{"compound": "HfTi2Te6", "space_group": "No. 162", "system": "(0001) plane strained biaxially by -3%", "method": "rVV10", "atomic volume [Å³/atom]": 28.2}
{"compound": "theta-Al2O3", "system": "P = 6 GPa", "experimental value": "Al2O3 (C2/m) at ambient pressure: volume = 9.37 Å³/atom (diffraction)", "method": "DFT (PBEsol)", "atomic volume [Å³/atom]": 9.2}
{"compound": "Fr2BiP2", "space_group": "Fmmm", "method": "DFT (PBEsol)", "enthalpy of formation [eV per atom]": -0.27}
{"compound": "AlBNAs", "space_group": "No. 38", "method": "sX-LDA", "computed Eg^dir [eV]": 2.718}